Calculated properties

Compound & Space group & Case & Theory & Result & observed \\
\hline
Nb2W3Mo4 & P-3m1 & (10-11) surface & r2SCAN meta-GGA & work function 3.76 eV & - \\
CsK2LiGe2Si2 & P2_12_12_1 & (001) surface & r2SCAN meta-GGA & surface formation energy 0.24 J m⁻² & - \\
AgMg2Ga2NOF12 & Cm & - & r2SCAN meta-GGA & G 35 GPa; Young's modulus 88 GPa & - \\
Sc2SnO5 & Cmcm & - & r²SCAN+rVV10 & net magnetization 0.00 μB/atom & - \\
beta-HfB2O5 & - & - & PBE0 & formation enthalpy -2.94 eV atom⁻¹ & - \\
K2NiAlO4 & I-4 & - & r²SCAN+U & net magnetization 0.38 μB/atom & - \\
Nb2Mn3Ge & P6_3/mmc & - & r2SCAN meta-GGA & spin-spiral energy gain over the lowest collinear state 0.0 meV per magnetic atom; spin-spiral rotation angle per unit length 0 ° per nm; angle away from parallel or antiparallel alignment for the spiral's nearest rotating spins 0.00 ° & - \\
silver difluoride & I2_12_12_1 & - & r2SCAN meta-GGA & largest atomic magnetic moment 0.45 μB; magnetic polarization J 0.00 T; energetic preference for ferromagnetism over the lowest-lying alternative ordering -61 meV per magnetic atom & AgF2 (Pbca): ordered moment 0.7 μB (for Ag) \\
Zr2TiVMo4N3 & P4/mmm & - & the RPA on the bulk modulus (on r²SCAN's orbitals) & bulk modulus in the random-phase approximation 248 GPa & - \\
Ag2Th2N2TeSe & P4mm & - & r2SCAN meta-GGA & incompressibility 79 GPa & - \\
Rb2K2TiSiF12 & P-3m1 & - & r2SCAN meta-GGA & G 15 GPa; Young's modulus 39 GPa & - \\
Y2CoVN4 & P-1 & - & r2SCAN meta-GGA & density 5.79 g/cm^3; energy above the convex hull of competing phases 72 meV/atom; E_coh per atom 5.86 eV atom⁻¹; total density of states (TDOS) at EF 0.12 per eV per atom & - \\
AuHfTiO5 & P-1 & - & r²SCAN+U & density 8.15 g/cm^3; energy above the convex hull of competing phases 58 meV/atom & - \\
trititanium pentoxide & C2 & - & r²SCAN+U & density 4.26 g/cm^3 & Ti3O5 (high-temperature monoclinic (anosovite-like), C2/m): density 4.11 g/cm³ (298 K, X-ray density, metastable at room temperature) \\
Y5Si3C & P6_3/mcm & - & r²SCAN+rVV10 & net magnetization 0.00 μB/atom & - \\
LaW2As5 & P-1 & - & r²SCAN+rVV10 & density 9.01 g/cm^3; energy above the convex hull of competing phases 46 meV/atom; E_coh per atom 5.04 eV atom⁻¹; total density of states (TDOS) at EF 0.13 per eV per atom & - \\
LiInPo2 & P-4m2 & - & r2SCAN meta-GGA & net magnetization 0.00 μB/atom & - \\
LaPd5 & P6/mmm & (30-31) surface & r2SCAN meta-GGA & surface formation energy 1.45 J m⁻² & - \\
AlTaWO7 & P-1 & - & r²SCAN+rVV10 & formation enthalpy -2.86 eV atom⁻¹ & - \\
nickel(II) orthosilicate & Fd-3m & - & r²SCAN+U & density 5.32 g/cm^3 & density 5.35 g/cm³ (spinel) \\
Pd3Cu4Ag & Im-3m & - & r2SCAN meta-GGA & G 51 GPa; Young's modulus 139 GPa & - \\
Ag2RhHfO5 & C2/m & - & r2SCAN meta-GGA & net magnetization 0.00 μB/atom & - \\
VCoP2 & P-3m1 & - & r2SCAN meta-GGA & incompressibility 140 GPa & - \\
Bi3MnFe3ThO12 & R3 & - & r2SCAN meta-GGA & V/N 12.6 Å3/atom & - \\
Be4Ga2Ge3SiN10 & P2_1 & - & r²SCANh & V/N 9.4 Å3/atom & - \\
CuWO3 & R-3c & - & r2SCAN meta-GGA & net magnetization 0.00 μB/atom & - \\
Li3Fe2SbO6 & Cm & - & r²SCAN+U & V/N 9.9 Å3/atom & - \\
ZnAlN & P3m1 & - & r2SCAN meta-GGA & formation enthalpy -1.03 eV atom⁻¹ & - \\
SiB2O5 & C2221 & no spin & r²SCAN+rVV10 & formation enthalpy -2.71 eV atom⁻¹ & - \\
magnesium cyanamide & Pnma & - & r²SCAN+rVV10 & incompressibility 93 GPa & - \\
InTe2 & Pmma & - & r²SCAN+rVV10 & V/N 35.5 Å3/atom & - \\
NFO & I2_12_12_1 & - & r²SCAN+U & net magnetization 0.00 μB/atom & NiFe2O4 (inverse spinel, Fd-3m): saturation moment per atom 0.329 μB (0 K) \\